Computed values

According to r2SCAN+rVV10, a (210) slab of ReO3-type AlF₃ has an ionization energy of 9.93 eV.
According to isotropic Eliashberg theory in r2SCAN, Ge2 Hf3 (space group P4/mbm) has a superconducting temperature by isotropic Eliashberg theory in r2SCAN of 0.8 K.
At the r²SCAN level, B1 Co3 (space group Pnma) shows a density of 8.43 g/cm³, an energy above competing phases of 36 meV/atom, a cohesive energy of 5.20 eV/atom and a states at Fermi level of 0.78 per eV per atom. As measured, it has a density of 8.13 g/cm³ (orthorhombic, theoretical density).
At the r²SCAN level, Mg1 Te4 Ti2 (space group C2/m) shows a largest atomic moment of 0.91 μB, a magnetisation of 0.13 T, a size of the spin polarisation at Fermi level of 100 % and a lead of parallel spins over the best other order of 6 meV per magnetic atom.
According to r²SCAN, a (331) slab of Os1 Ta2 W1 (space group Fm3̄m) has a work function of 4.47 eV.
At the r2SCAN+U level, Cu1 Gd1 O8 W2 (space group P1̄) shows a volume of 12.6 Å³ per atom. When Cu1 Gd1 O8 W2 (P-1) is measured, the volume is 12.63 Å³/atom (diffraction).
According to r²SCAN, phenakite (Be₂SiO₄) has a volume of 8.8 Å³ per atom. In experiments on it, the volume is 8.75 Å³/atom (298 K, diffraction).
At the HSE06, intrinsic part, bands filled at 300 K level, Hf2 N2 Ti1 (space group R3̄m) shows a spin Hall conductivity in HSE06 of -720 ħ/e S/cm and a spin Hall conductivity in HSE06 with the spin along its own flow of 122 ħ/e S/cm.
According to an optimally tuned hybrid with spin-orbit coupling, alpha-Bi₂O₃ (space group P2₁/c) has a computed band gap of 3.16 eV. Experimentally, Bi2O3 (P21/c) has a band gap of 2.8 eV (α, monoclinic).
According to r²SCAN, Bi2 O2 S1 (space group Pnnm) has a shear modulus of 30 GPa and a Young's modulus of 77 GPa.
According to PBEsol, Fe3Ni12Zn (space group P4/mmm) has a mean spin polarisation of a current that phonons alone scatter of 88 %, a largest spin polarisation along any direction of a current that phonons alone scatter of 88 %, a size of the mean spin polarisation of a current that phonons alone scatter of 88 % and a phonon-limited resistivity at 300 K along the best direction of 3.40 μΩ cm.
At the the Wannier-Mott model (on r2SCAN's masses and permittivity) level, B20 RuSi (remark: by the Wannier-Mott model) shows a computed binding energy of the exciton that the optical gap counts of 0.01 eV.